Calculated properties

SnBr2 [P-3m1] / rev-vdW-DF2 / calculated minimum direct energy gap 1.903 eV [experiment: SnBr2 (Pnma): band gap 3.4 eV]
2H-gallium(III) arsenide, -1.2% biaxial strain in the (0001) plane / Tersoff (force field) / volume 22.2 Å³/atom [experiment: unstrained GaAs (F-43m): volume 22.59 Å³/atom (diffraction)]
monoclinic indium monotelluride (InTe) [C2/m, #12] / r²SCAN+rVV10 / calculated minimum direct energy gap 0.450 eV [experiment: InTe (tetragonal TlSe-type, I4/mcm): band gap 0.4 eV (77 K, scanning tunnelling spectroscopy)]
BaSrTi2O6 [I4mm], +4.5% uniaxial strain along [100] / LDA+U / electron effective mass m* 0.65 m_e